Calculated properties

lanthanum tantalate (LaTaO₄) (Pbca, no. 61), (001) plane strained biaxially by -1.2%
functional: HSE06
volume: 13.7 Å³ per atom
observed: unstrained LaTaO4 (Pbca): volume 13.66 Å³/atom (diffraction)

SrCa₄Ag₅ (P4/mmm, no. 123), (001) plane strained biaxially by -1%
functional: HISS
calculated band gap: 0.00 eV

Mn₂RuInN (P4/mmm, no. 123)
functional: PBEsol
net magnetic moment: 0.59 μB per atom

AgCuHgSnS₄ (I-4, no. 82)
functional: HSE06
calculated smallest direct gap: 0.778 eV